Experimentally, CuInO2 (R-3m) has a = 3.292, c = 17.388 Å (delafossite).
Q: What does GGA-PBEsol give for delafossite CuInO2 (R-3m)?
A: The a is 3.309 Å, the unit cell dimension c is 17.26 Å, the ρ is 6.404 g/cm³, the nearest-neighbor distance averaged over all atoms is 1.910 Å, the shortest center-to-vertex distance in the In coordination polyhedron is 2.183 Å and the longest In–X distance (X = first-shell neighbor) is 2.183 Å.

Task: estimate the GGA-PBEsol result for HfNbSi₂C₄ (P3m1).
Answer: a 3.266 Å, unit cell dimension c 21.79 Å, ρ 6.197 g/cm³, nearest-neighbor distance averaged over all atoms 1.953 Å, shortest center-to-vertex distance in the Hf coordination polyhedron 2.070 Å and longest Hf–X distance (X = first-shell neighbor) 2.275 Å

Q: What does GGA-PBE give for Sc5Al2N7 (R-3m) (+0.5% biaxial strain in the (0001) plane)?
A: The a is 3.130 Å, the unit cell dimension c is 53.24 Å, the ρ is 4.156 g/cm³, the nearest-neighbor distance averaged over all atoms is 2.199 Å, the shortest center-to-vertex distance in the N coordination polyhedron is 2.128 Å and the longest N–X distance (X = first-shell neighbor) is 2.236 Å.

As measured, HfO2 (phase not stated) at ambient pressure has a density of 10.2 g/cm³.
Task: estimate the GGA-PBE result for rutile HfO2 (P42/mnm) (at 12 GPa).
Answer: a 4.762 Å, unit cell dimension c 3.191 Å, ρ 9.661 g/cm³, nearest-neighbor distance averaged over all atoms 2.052 Å, shortest center-to-vertex distance in the O coordination polyhedron 2.052 Å and longest O–X distance (X = first-shell neighbor) 2.068 Å

Task: estimate the PBE+U result for Ca₃Mn₂CrO₈ (P2₁).
Answer: a 5.466 Å, unit-cell edge length b 5.465 Å, unit cell dimension c 11.30 Å and conventional unit-cell parameter β 90.10 °

Q: What does LDA give for AgLiS (Cmcm) (-1% biaxial strain in the (010) plane)?
A: The a is 4.462 Å, the unit-cell edge length b is 6.453 Å, the unit cell dimension c is 7.037 Å, the ρ is 4.816 g/cm³, the nearest-neighbor distance averaged over all atoms is 2.368 Å and the shortest center-to-vertex distance in the Li coordination polyhedron is 2.378 Å.

Task: estimate the GGA-PBEsol result for CoPdGe2 (Pmn21) (+3% uniaxial strain along [100]).
Answer: a 3.504 Å, unit-cell edge length b 5.416 Å, unit cell dimension c 6.043 Å, ρ 8.995 g/cm³, nearest-neighbor distance averaged over all atoms 2.386 Å and shortest center-to-vertex distance in the Pd coordination polyhedron 2.377 Å

Q: What does GGA-PBEsol give for AgCu₄NiSn₂ (Amm2)?
A: The a is 4.353 Å, the unit-cell edge length b is 5.516 Å, the unit cell dimension c is 9.549 Å, the ρ is 9.532 g/cm³, the nearest-neighbor distance averaged over all atoms is 2.631 Å and the shortest center-to-vertex distance in the Ni coordination polyhedron is 2.649 Å.

Q: What does rev-vdW-DF2 give for Sc₂Ge₂Te₅ (P-3m1)?
A: The a is 4.169 Å, the unit cell dimension c is 17.07 Å, the ρ is 5.645 g/cm³, the nearest-neighbor distance averaged over all atoms is 2.916 Å, the shortest center-to-vertex distance in the Te coordination polyhedron is 2.843 Å and the longest Te–X distance (X = first-shell neighbor) is 3.065 Å.

Experiment gives CaTe (Fm-3m) a = 6.345 Å (rocksalt) and a density of 4.33 g/cm³ (B1).
Q: What does GGA-PBEsol give for rock-salt calcium telluride (Fm-3m)?
A: The a is 6.300 Å, the ρ is 4.455 g/cm³, the nearest-neighbor distance averaged over all atoms is 3.150 Å, the shortest center-to-vertex distance in the Ca coordination polyhedron is 3.150 Å and the longest Ca–X distance (X = first-shell neighbor) is 3.150 Å.

Measurements on ThPb (I41/amd) find a = 4.545, c = 11.288 Å (diffraction) and a density of 12.51 g/cm³ (tetragonal, related to α-ThSi2, X-ray density, X-ray powder diffraction).
Task: estimate the r²SCAN result for ThPb (I41/amd).
Answer: a 4.684 Å, unit cell dimension c 11.22 Å, ρ 11.85 g/cm³, nearest-neighbor distance averaged over all atoms 3.312 Å and shortest interatomic distance involving Pb 3.312 Å

Task: estimate the GGA-PBEsol result for SrSnTi₂O₆ (P4/mmm) (at a pressure of 8 GPa).
Answer: a 3.851 Å, unit cell dimension c 7.708 Å, ρ 5.784 g/cm³, nearest-neighbor distance averaged over all atoms 2.083 Å, shortest center-to-vertex distance in the Sr coordination polyhedron 2.707 Å and longest Sr–X distance (X = first-shell neighbor) 2.723 Å

Q: What does r²SCAN give for Cd₈Se₃Te₅ (Pm)?
A: The a is 7.838 Å, the unit-cell edge length b is 4.530 Å, the unit cell dimension c is 15.01 Å, the ρ is 5.615 g/cm³, the nearest-neighbor distance averaged over all atoms is 2.726 Å and the conventional unit-cell parameter β is 100.1 °.

Experimentally, unstrained SiP2O7 (AIII, monoclinic, P21/c) has a density of 3.046 g/cm³ (single crystal, X-ray density, X-ray diffraction).
Task: estimate the GGA-PBEsol result for silicon pyrophosphate (P6₃/m) (under biaxial strain of +1.5% in the (0001) plane).
Answer: a 4.810 Å, unit cell dimension c 12.00 Å, ρ 2.789 g/cm³, nearest-neighbor distance averaged over all atoms 1.551 Å, shortest center-to-vertex distance in the O coordination polyhedron 1.521 Å and longest O–X distance (X = first-shell neighbor) 1.569 Å

Measurements on LuMo6S8 (R-3) find a = 9.08, c = 11.15 Å (rhombohedral, hexagonal axes).
Q: What does LDA give for Chevrel-type LuMo₆S₈?
A: The a is 8.889 Å, the unit cell dimension c is 11.13 Å, the ρ is 6.585 g/cm³ and the nearest-neighbor distance averaged over all atoms is 2.408 Å.

Experimentally, unstrained SiC (27R, R3m) has a = 3.079, c = 67.996 Å. Experimentally, unstrained SiC (6H, P63mc) has a density of 3.21 g/cm³.
Task: estimate the GGA-PBEsol result for 24R-silicon carbide (under biaxial strain of +3% in the (0001) plane).
Answer: a 3.173 Å, unit cell dimension c 60.09 Å, ρ 3.049 g/cm³, nearest-neighbor distance averaged over all atoms 1.895 Å, shortest center-to-vertex distance in the Si coordination polyhedron 1.894 Å and longest Si–X distance (X = first-shell neighbor) 1.932 Å

Task: estimate the LDA result for Cd₆S₃Se₂Te (Cm) (under uniaxial strain of -1% in the [100] direction).
Answer: a 15.45 Å, unit-cell edge length b 4.230 Å, unit cell dimension c 10.09 Å, ρ 5.524 g/cm³, nearest-neighbor distance averaged over all atoms 2.539 Å and shortest center-to-vertex distance in the Cd coordination polyhedron 2.487 Å

Task: estimate the PBE+D3(BJ) result for NbSnSe₂Te₂ (P-6m2) (at a pressure of 3 GPa).
Answer: a 3.661 Å, unit cell dimension c 12.21 Å, ρ 7.320 g/cm³, nearest-neighbor distance averaged over all atoms 2.759 Å and ⟨d⟩ from the Sn site to its 6 NNs 2.746 Å

In the lab, Th2Ge (I4/mcm) shows a = 7.412, c = 6.08 Å (x-ray diffraction).
Task: estimate the r²SCAN result for Th₂Ge (I4/mcm).
Answer: a 7.429 Å, unit cell dimension c 6.084 Å, ρ 10.62 g/cm³ and nearest-neighbor distance averaged over all atoms 3.126 Å

Task: estimate the r²SCAN result for HfNb₂Mo₃N₆ (P3m1) (under uniaxial strain of +1.5% in the [1-100] direction).
Answer: a 2.940 Å, unit cell dimension c 17.23 Å, ρ 9.580 g/cm³, nearest-neighbor distance averaged over all atoms 2.205 Å, shortest center-to-vertex distance in the Mo coordination polyhedron 2.189 Å and longest Mo–X distance (X = first-shell neighbor) 2.211 Å

Measurements on H4NF (P63mc) find a = 4.439, c = 7.163 Å (wurtzite, X-ray diffraction) and a density of 1.009 g/cm³ (hexagonal).
Task: estimate the GGA-PBE result for hexagonal H₄NF.
Answer: a 4.454 Å, unit cell dimension c 7.233 Å, ρ 0.990 g/cm³ and nearest-neighbor distance averaged over all atoms 1.159 Å

Q: What does GGA-PBEsol give for SnSi₄Ge₅ (Cm) (under uniaxial strain of +0.75% in the [010] direction)?
A: The a is 13.21 Å, the unit-cell edge length b is 4.025 Å, the unit cell dimension c is 9.765 Å, the ρ is 4.368 g/cm³, the nearest-neighbor distance averaged over all atoms is 2.416 Å and the shortest center-to-vertex distance in the Sn coordination polyhedron is 2.583 Å.

Q: What does GGA-PBEsol give for BAlAsSb (Pmm2)?
A: The a is 3.776 Å, the unit-cell edge length b is 3.837 Å, the unit cell dimension c is 5.660 Å, the ρ is 4.747 g/cm³, the nearest-neighbor distance averaged over all atoms is 2.283 Å and the shortest center-to-vertex distance in the As coordination polyhedron is 2.201 Å.

Task: estimate the GGA-PBE result for LiAgNb2O6 (R3).
Answer: a 5.351 Å, unit cell dimension c 15.43 Å, ρ 5.166 g/cm³ and nearest-neighbor distance averaged over all atoms 1.975 Å

In experiments on unstrained Au (Fm-3m), the density is 19.3 g/cm³ (pure). In experiments on unstrained Au (P63/mmc), a = 2.9, c = 4.88 Å (diffraction).
Task: estimate the GGA-PBE result for hcp Au (P63/mmc) (-0.5% biaxial strain in the (11-20) plane).
Answer: a 2.918 Å, unit cell dimension c 4.849 Å, ρ 18.15 g/cm³, nearest-neighbor distance averaged over all atoms 2.918 Å, shortest center-to-vertex distance in the Au coordination polyhedron 2.918 Å and longest Au–X distance (X = first-shell neighbor) 2.957 Å

Q: What does GGA-PBE give for BaNiSnTe₄ (I-4) (under biaxial strain of -0.75% in the (001) plane)?
A: The a is 9.030 Å, the unit cell dimension c is 5.478 Å, the ρ is 6.135 g/cm³, the nearest-neighbor distance averaged over all atoms is 2.753 Å, the shortest center-to-vertex distance in the Ni coordination polyhedron is 2.564 Å and the longest Ni–X distance (X = first-shell neighbor) is 2.739 Å.

Q: What does GGA-PBEsol give for AlBN₂ (P3m1) (at a pressure of 8 GPa)?
A: The a is 2.819 Å, the unit cell dimension c is 4.633 Å, the ρ is 3.426 g/cm³, the nearest-neighbor distance averaged over all atoms is 1.628 Å, the shortest center-to-vertex distance in the Al coordination polyhedron is 1.786 Å and the longest Al–X distance (X = first-shell neighbor) is 1.872 Å.

Q: What does GGA-PBEsol give for CuInI₄ (R-3m)?
A: The a is 5.544 Å, the unit cell dimension c is 22.56 Å, the ρ is 5.690 g/cm³ and the nearest-neighbor distance averaged over all atoms is 2.884 Å.

Q: What does GGA-PBE give for SrPbTi₂O₆ (Imm2)?
A: The a is 5.643 Å, the unit-cell edge length b is 7.831 Å, the unit cell dimension c is 5.723 Å, the ρ is 6.389 g/cm³, the nearest-neighbor distance averaged over all atoms is 2.013 Å and the shortest center-to-vertex distance in the Pb coordination polyhedron is 2.502 Å.

Task: estimate the r²SCAN result for Ta₃Zr₂NbN₃ (Cm).
Answer: a 5.411 Å, unit-cell edge length b 9.321 Å, unit cell dimension c 5.035 Å, ρ 11.25 g/cm³, nearest-neighbor distance averaged over all atoms 2.175 Å and conventional unit-cell parameter β 90.39 °

Task: estimate the GGA-PBE result for Zn₃STe₂ (Cm) (under biaxial strain of -3% in the (010) plane).
Answer: a 7.035 Å, unit-cell edge length b 12.86 Å, unit cell dimension c 7.035 Å, ρ 5.345 g/cm³, nearest-neighbor distance averaged over all atoms 2.453 Å and shortest center-to-vertex distance in the Te coordination polyhedron 2.556 Å

Task: estimate the GGA-PBEsol result for HfZr2TiO8 (C222).
Answer: a 5.558 Å, unit-cell edge length b 10.38 Å, unit cell dimension c 5.564 Å, ρ 5.553 g/cm³ and nearest-neighbor distance averaged over all atoms 2.004 Å